DFT results

HfTi3V2N6 (space group Pmm2, No. 25) by GFN1-xTB (tight binding) => mean atomic volume 9 A^3/atom
Ti4CdSnC2 (space group P-6m2, No. 187), +2.4% equibiaxial strain in (0001) by DFT (LDA) => mean atomic volume 15 A^3/atom
Ta2V3CN4 (space group P3m1, No. 156) by PET-OMat-S (machine-learned potential) => mean atomic volume 10 A^3/atom
orthorhombic calcium chloride (space group Pnnm, No. 58) by DFT (LDA) => mean atomic volume 25 A^3/atom [measured: volume 28.09 Å³/atom (diffraction)]
SrMgCl4 (space group P4/mmm) by PET-MAD-S 1.6 (machine-learned potential) => mean atomic volume 25 A^3/atom
Ga3ScO6 (space group R3, No. 146) by revPBE => mean atomic volume 11 A^3/atom
lanthanum scandate (space group C2/m, No. 12), -1% equibiaxial strain in (100) by DFT-r2SCAN => mean atomic volume 16 A^3/atom [measured: unstrained LaScO3 (Pnma): volume 13.31 Å³/atom (diffraction)]
tungsten triselenide (space group C2/m, No. 12) by DFT-PBE => mean atomic volume 24 A^3/atom
scandium tantalate (space group P-4m2, No. 115) by MACE-MPA-0 (machine-learned potential) => mean atomic volume 11 A^3/atom
BaSrZr2O6 (space group Fm-3m), -2.4% biaxial strain in the (001) plane by rigid-ion Morse (force field) => mean atomic volume 14 A^3/atom
ordered W0.875Mo0.125 (space group P-4m2, No. 115) by GFN1-xTB (tight binding) => mean atomic volume 18 A^3/atom
ordered In0.75Ga0.25As (space group R3m, No. 160) by PET-OMat-S (machine-learned potential) => mean atomic volume 28 A^3/atom
BST50 (space group P4/mmm, No. 123) by CHGNet 0.3.0+D3(BJ) (machine-learned potential) => mean atomic volume 12 A^3/atom
YGa2 (space group P6/mmm, No. 191) by DFT-PBEsol => mean atomic volume 20 A^3/atom [measured: volume 21.05 Å³/atom (diffraction)]
YNi2P2 (space group I4/mmm) by DFT-r2SCAN => mean atomic volume 14 A^3/atom
MnCrP8 (space group C2, No. 5) by DFT-PBEsol => mean atomic volume 15 A^3/atom
ordered Cs0.5K0.5Cl (space group Cmcm, No. 63) by DFT-PBE => mean atomic volume 38 A^3/atom
Ni4Cd3Ge3 (space group P2/m, No. 10), at 5 gigapascals by DFT-PBEsol => mean atomic volume 15 A^3/atom
TaSbO5 (space group Pmc21, No. 26) by DFT-PBEsol => mean atomic volume 14 A^3/atom
InGaMgO4 (space group R3m) by RPBE => mean atomic volume 13 A^3/atom
NiAl5 (space group P4/mmm) by MACE-MPA-0 (machine-learned potential) => mean atomic volume 15 A^3/atom
RuRhNi (space group P3m1, No. 156) by DFT-PBE => mean atomic volume 13 A^3/atom
wurtzite AlAs (space group P63mc) by SCAN => mean atomic volume 23 A^3/atom [measured: AlAs (F-43m): volume 22.67 Å³/atom (diffraction)]
Hf4Zr2C3N3 (space group Cm, No. 8), +2.4% equibiaxial strain in (010) by MACE-MPA-0 (machine-learned potential) => mean atomic volume 13 A^3/atom
ZrMoS4 (space group P-6m2, No. 187), +1.6% uniaxial strain parallel to [0001] by PBE+D3(BJ) => mean atomic volume 20 A^3/atom
TiMoRu2 (space group P4/mmm, No. 123) by MACE-MPA-0 (machine-learned potential) => mean atomic volume 15 A^3/atom
dicobalt silicide (space group Pnma, No. 62) by SevenNet-l3i5 (machine-learned potential) => mean atomic volume 11 A^3/atom [measured: volume 10.89 Å³/atom (diffraction)]
tungsten trioxide (space group P4/nmm, No. 129), -1.5% equibiaxial strain in (110) by MACE-MPA-0 (machine-learned potential) => mean atomic volume 14 A^3/atom [measured: unstrained WO3 (P4/nmm): volume 13.83 Å³/atom (diffraction)]
C15 ZrV2 (space group Fd-3m), -3.6% biaxial strain in the (001) plane by r²SCAN+rVV10 => mean atomic volume 16 A^3/atom [measured: unstrained ZrV2 (Fd-3m): volume 17.15 Å³/atom (diffraction)]
CaBe2As2 (space group P-3m1), +2% uniaxial strain along [0001] by DFT-r2SCAN => mean atomic volume 18 A^3/atom
FeNi4 (space group C2/m, No. 12) by EAM (force field) => mean atomic volume 11 A^3/atom
zircon-type gadolinium vanadate, +2% equibiaxial strain in (001) by SevenNet-0 (machine-learned potential) => mean atomic volume 15 A^3/atom [measured: unstrained GdVO4 (I41/amd): volume 13.86 Å³/atom (293 K, diffraction)]